Task: estimate the r²SCAN result for the (111) surface of Ir2Si (Fm-3m).
Answer: vacuum work function 5.2 eV

Task: estimate the r²SCAN+rVV10 result for the (10-12) surface of PbSn2S6 (P-31m) (remark: may be polar).
Answer: surface energy 0.3 J m⁻²

Task: estimate the r²SCAN+rVV10 result for Cl2InO2Tl (P21/m).
Answer: formation energy from the elements -1.3 eV/atom

Task: estimate the VASP (HSE06 on PBE+U geometries) result for the Ca–P complex in 8-nm-thick Ga20In16N36.
Answer: level position in the gap, Et − E_VBM 0.8013 eV, electron-capture barrier energy 0.197 eV, log10 SRH carrier lifetime -7.30 s and η_IQE(J = 1000 A/cm²) 43.3 %

Q: What does r²SCAN give for DyZrGa6 (Fm-3m) (remark: 4f moments left out)?
A: The magnetization M is 0.0 μB/atom.

Q: What does HSE give for the rubidium actinium sulfide RbAcS2 (R-3m)?
A: The theoretical electronic band gap is 3.8 eV.

Task: estimate the GGA-PBEsol result for Er3Ni2Bi3 intermetallic (Imm2).
Answer: V/N 24 Å³ per atom

Q: What does r²SCAN+rVV10 give for FHOZn (Pnma)?
A: The V/N is 9 Å³ per atom.
When it is measured, the volume is 9.38 Å³/atom (diffraction).

Task: estimate the GGA-PBE result for the (1 1 0) surface of Ca3Mg intermetallic (Pm-3m).
Answer: surface energy 0.5 J m⁻²

Task: estimate the r²SCAN result for PrNiH2 (Cmcm).
Answer: V/N 13 Å³ per atom

Q: What does r²SCAN give for BS3Tb (Pna21)?
A: The V/N is 19 Å³ per atom.
In experiments on it, the volume is 19.09 Å³/atom (298 K, diffraction).

Task: estimate the r²SCAN result for LaNi4Ag intermetallic (F-43m).
Answer: V/N 15 Å³ per atom